First-principles data

At the r²SCAN-L level, rock-salt CsF in Fm-3m shows an a-axis length of 5.999 Å. In experiments on it, a = 6.01 Å (rock-salt, 298 K). At the LDA level, Cs2CdGe3Se8 in P212121 shows an a-axis length of 7.562 Å, a cell length b of 12.070 Å and a cell length c of 17.496 Å. Experimentally, Cs2CdGe3Se8 (P212121) has a = 7.705, b = 12.682, c = 17.821 Å (293 K, diffraction, on the paper's own axes). At the RPBE level, orthorhombic MnGeO3 in #61 shows an a-axis length of 5.624 Å, a cell length b of 19.757 Å and a cell length c of 9.644 Å. In experiments on MnGeO3 (Pbca), a = 5.437, b = 19.245, c = 9.228 Å (diffraction, on the paper's own axes). At the optB86b-vdW level, Rb5Li6B11O22 in C2 shows an a-axis length of 11.629 Å, a cell length b of 7.137 Å, a cell length c of 13.716 Å and a crystallographic angle β of 106.46 °. At the PBE+D3 level, trigonal CoBr2 in #164 (remark: D3 may have made this false) shows an a-axis length of 3.694 Å and a cell length c of 6.008 Å. In the lab, CoBr2 (P-3m1) shows a = 3.7, c = 6.13 Å (CdI2 type (C6)). According to BEEF-vdW, B4C in Cm has an a-axis length of 8.778 Å, a cell length b of 5.609 Å, a cell length c of 5.060 Å and a crystallographic angle β of 118.84 °. According to revPBE, FeB-type TiSi has an a-axis length of 6.573 Å, a cell length b of 3.664 Å and a cell length c of 5.032 Å. In the lab, TiSi (Pnma) shows a = 6.55, b = 3.64, c = 4.99 Å (published cell of synthetic TiSi, on the paper's own axes). According to r2SCAN, sulvanite-type Cu3NbSe4 has an a-axis length of 5.659 Å. In experiments on it, a = 5.654 Å (powder).